First-principles data

Formula  Symmetry  Case  Functional  Calculated electronic band gap [eV]  experiment
GeSnSSe3  -  2D form  HSEsol  0.85  -
tetragonal PdHgPb4  I422  -1% uniaxial strain parallel to [001]  WC  0.00  -
trigonal Mo2S3Se  P3m1  -1% uniaxial strain parallel to [1-100]  HSE06@PBE  1.17  Mo2S3Se (alloy, P63/mmc): optical gap = 1.79 eV (1 layer, photoluminescence)
Heusler Rh2CuSn  Fm-3m  under biaxial strain of +2.4% in the (001) plane  DFT (LDA)  0.00  -
trigonal Cd2SeTe  P3m1  -  PBE+D3(BJ)  0.19  -
cubic SrSe  Fm-3m  in the CaSe lattice  GW (G0W0 from PBEsol)  2.99  unstrained SrSe (NaCl type, Fm-3m): optical gap = 3.73 eV (300 K, absorption edge)
Heusler LiAg2In  Fm-3m  -  DFT-PBEsol  0.00  -
GeSiS2Se2  P1  P1 order with 67% unlike pairs  mBJ  2.55  -
VSe2  -  2D form  DFT-HSE06  0.96  -
monoclinic Sc5In2N7  C2/m  -  B3LYP  2.37  -
trigonal Cd3PbS3Se  P3m1  -  DFT-HSE06  2.01  -
W3MoS8  P-6m2  -0.5% uniaxial strain along [1-100]  DFT-HSE06  1.39  Mo0.25W0.75S2 (alloy, P63/mmc): band gap = 2.27 eV (1 layer, 300 K, scanning tunnelling spectroscopy)
trigonal NbWAl10  P312  under biaxial strain of +1.5% in the (0001) plane  DFT (LDA)  0.00  -
rhombohedral LiGaSn2O6  R3  -  revPBE+D3(BJ)  1.89  -
SnSe  -  2D form, biaxial in-plane strain ε = -0.75%  GLLB-SC  1.44  -
cubic SrAg2  Fd-3m  -  vdW-DF-cx  0.00  -
PbSb2Nb2O9  I4/mmm  -  DFT (LDA)  1.08  -
Sn5C4Ge  R3m  at 5 GPa  DFT-PBEsol  0.00  -
In2Te3  -  2D form, biaxial in-plane strain ε = +0.75%  DFT-PBE  0.00  -
monoclinic InGa2AlAs4  Pm  -  DFT-PBE  0.00  -
LaTe3  -  2D form, in the ThTe3 lattice  DFT-HSE06  0.00  -
rhombohedral AgAuCd2Bi2  R3m  under biaxial strain of +1% in the (0001) plane  WC  0.00  -
Y6AlC2Pb  P4/mmm  -  DFT-r2SCAN  0.00  -
rhombohedral GaAl3O6  R-3  under biaxial strain of -1% in the (0001) plane  DFT-PBE  4.73  GaAl3O6 (alloy, R-3c): band gap = 7.88 eV (film, XPS energy-loss onset)